{"compound": "monoclinic Ba2BiTaO6", "expt.": "Ba2BiTaO6 (R-3): band gap = 3.2 eV (film, 40 nm, optical absorption)", "method": "HSE06", "calculated widest gap in the density of states around E_F [eV]": 3.541, "calculated HOMO-LUMO gap [eV]": 3.541}
{"compound": "CsVCl6", "space_group": "C2/m, monoclinic", "method": "WC", "remark": "doubtful", "hole effective mass m_h* harmonically averaged over directions [m0]": 3.106}
{"compound": "Ta5Pd", "space_group": "P4/mmm", "method": "PET-OMAD-S (machine-learned potential)", "remark": "without LO-TO splitting", "highest-frequency Γ mode without LO–TO splitting [cm⁻¹]": 173}
{"compound": "Ti3Pd3Si2Ge", "space_group": "P-6", "method": "PBEsol", "V/N [Å³/atom]": 14.7}
{"compound": "Hf3TaS4Se4", "space_group": "Cm, monoclinic", "system": "neutral Se-site vacancy (site 4 of 4), 24-atom supercell", "method": "optB88-vdW", "electronic DOS in a window of about ±0.4 eV centered on the Fermi energy [states/eV per atom]": 0.450}
{"compound": "tritin tetraoxide (Sn3O4)", "space_group": "P21/c, monoclinic", "system": "Si incorporated on the Sn sublattice (3-fold site), substituted fraction x = 1/12", "expt.": "Sn3O4 (P21/c): band gap = 2.61 eV (nanostructure, diffuse reflectance)", "method": "r2SCAN+rVV10", "calculated widest gap in the density of states around E_F [eV]": 1.397, "calculated HOMO-LUMO gap [eV]": 1.397}
{"compound": "La2Ir4AsP3", "space_group": "P-4m2", "system": "Si substituting for As, 1 in 4", "method": "vdW-DF", "electronic DOS in a window of about ±0.4 eV centered on the Fermi energy [states/eV per atom]": 0.482}
{"compound": "MgAuP", "space_group": "P3m1", "system": "(11-20) surface, 10.3 Å film", "method": "HSE06", "calculated lowest direct band-gap energy E_dir [eV]": 0.543}
{"compound": "Cs2TiP2", "space_group": "Ibam, orthorhombic", "system": "neutral H in an interstitial position, 30-atom supercell", "method": "vdW-DF2", "net spin magnetization integrated over the cell [μ_B]": 0.998, "largest local magnetic moment (spin contribution) [μ_B]": 0.389}
{"compound": "Fe5Pt4Ni7", "space_group": "Pmmm, orthorhombic", "system": "Zn incorporated on the Ni sublattice (site 1 of 5), dopant: Zn, 14.3%", "method": "GAM", "electronic DOS in a window of about ±0.4 eV centered on the Fermi energy [states/eV per atom]": 0.802, "DOS spin polarization near E_F [%]": -65.23, "net spin magnetization integrated over the cell [μ_B]": 21.12, "largest local magnetic moment (spin contribution) [μ_B]": 3.190}
{"compound": "Cr2Pd9Zn", "space_group": "P4/mmm, tetragonal", "system": "Fe incorporated on the Cr sublattice, substituted fraction x = 1/8", "method": "PBEsol", "remark": "not the ground state", "energy of substitution [eV]": -0.10}
{"compound": "WC-type vanadium mononitride", "expt.": "VN (B1, Fm-3m): bulk modulus = 268 GPa (film on MgO substrate)", "method": "r²SCAN", "bulk modulus [GPa]": 357}
{"compound": "Rh4BiP3S4", "space_group": "R3, rhombohedral", "method": "SCAN+rVV10", "remark": "doubtful", "electron effective mass [m0]": 0.56}
{"compound": "Cs2Al2P2S(010) surface", "space_group": "C2/m, monoclinic", "system": "7.9 Å thick", "method": "LDA", "ionization energy [eV]": 3.97}
{"compound": "Pd3Sb2", "space_group": "Ibam, orthorhombic", "system": "neutral Sb-site vacancy, 30-atom supercell", "method": "r²SCAN", "average outward displacement of the defect's nearest neighbors [Å]": 0.005, "largest host-atom relaxation distance [Å]": 0.174}
{"compound": "kyanite (Al2SiO5)", "space_group": "P-1, triclinic", "system": "Bi incorporated on the Al sublattice (site 4 of 4), substituted fraction x = 1/8", "method": "optB86b-vdW", "remark": "doubtful: it includes the strain energy of another functional's geometry", "energy of substitution [eV]": 7.28}
{"compound": "MoRh(110) surface", "space_group": "P4/mmm, tetragonal", "system": "9.6 Å thick", "method": "HSE06", "electronic DOS in a window of about ±0.2 eV centered on the Fermi energy [states/eV per atom]": 0.711}
{"compound": "HfPt2S6", "space_group": "R-3", "method": "rVV10", "bulk modulus [GPa]": 41}
{"compound": "2H-VSe2", "space_group": "P63/mmc", "system": "sheet, 1 layer", "method": "HSE06+D3(BJ)", "calculated band-gap energy [eV]": 0.87}
{"compound": "Ga2Al(001) surface", "space_group": "P4/mmm, tetragonal", "system": "12.2 Å thick", "method": "r²SCAN", "remark": "doubtful", "electronic DOS in a window of about ±0.2 eV centered on the Fermi energy [states/eV per atom]": 0.316}
{"compound": "Sc5C", "space_group": "R-3m", "system": "(11-20) surface, 8.1 Å film", "method": "r²SCAN", "WF [eV]": 3.10}
{"compound": "LuHf2In5", "space_group": "Cmmm, orthorhombic", "method": "r²SCAN", "average distance from Hf to its 12 nearest neighbors [Å]": 3.172}
{"compound": "RuCo2Ni2Al5(010) surface", "space_group": "Amm2, orthorhombic", "system": "8.0 Å thick", "method": "PBEsol", "WF [eV]": 4.92}
{"compound": "Si3CSn2(010) surface", "space_group": "Cm, monoclinic", "system": "5.8 Å thick", "method": "optB88-vdW", "WF [eV]": 5.01}
{"compound": "CoNi3Cu2", "space_group": "P4mm", "system": "(110) surface, 3.5 Å film", "method": "LDA+SOC", "electronic DOS in a window of about ±0.2 eV centered on the Fermi energy [states/eV per atom]": 1.435, "largest local magnetic moment (spin contribution) [μ_B]": 1.776, "maximum absolute site-resolved orbital moment m_orb [μ_B]": 0.113}
{"compound": "InAl5As5Sb", "space_group": "Cm, monoclinic", "system": "neutral In self-interstitial, vs. pure elements, 36 atoms/cell", "method": "PBEsol", "E_form [eV]": 2.47}
{"compound": "PbCd2STe2(11-20) surface", "space_group": "P3m1, trigonal", "system": "9.3 Å thick", "method": "MACE-MPA-0 (machine-learned potential)", "surface energy σ [J m-2]": 0.16}
{"compound": "Cd3Zn2S2Se3(11-20) surface", "space_group": "R3m, rhombohedral", "system": "6.1 Å thick", "method": "HSE06", "⟨d_NN⟩ [Å]": 2.437, "film thickness (nucleus to nucleus) [Å]": 4.734, "minimum atomic pair distance r_min [Å]": 2.269}
{"compound": "Ti6O", "space_group": "C2/m, monoclinic", "method": "BLYP", "electronic DOS in a window of about ±0.4 eV centered on the Fermi energy [states/eV per atom]": 0.948}
{"compound": "HP2-silicon(IV) sulfide", "space_group": "P21/c, monoclinic", "system": "Ir incorporated on the Si sublattice (site 1 of 3), substituted fraction x = 1/12", "method": "optB88-vdW", "remark": "doubtful: it includes the strain energy of another functional's geometry", "energy of substitution [eV]": 3.07}
{"compound": "TaRh3", "space_group": "R-3m", "system": "(0001) surface, 4.4 Å film", "method": "PET-MAD-S 1.6 (machine-learned potential)", "surface energy σ [J m-2]": 2.50}
{"compound": "Mg3Zn4O7", "space_group": "Imm2, orthorhombic", "method": "HSE06", "calculated widest gap in the density of states around E_F [eV]": 3.341, "calculated HOMO-LUMO gap [eV]": 3.341}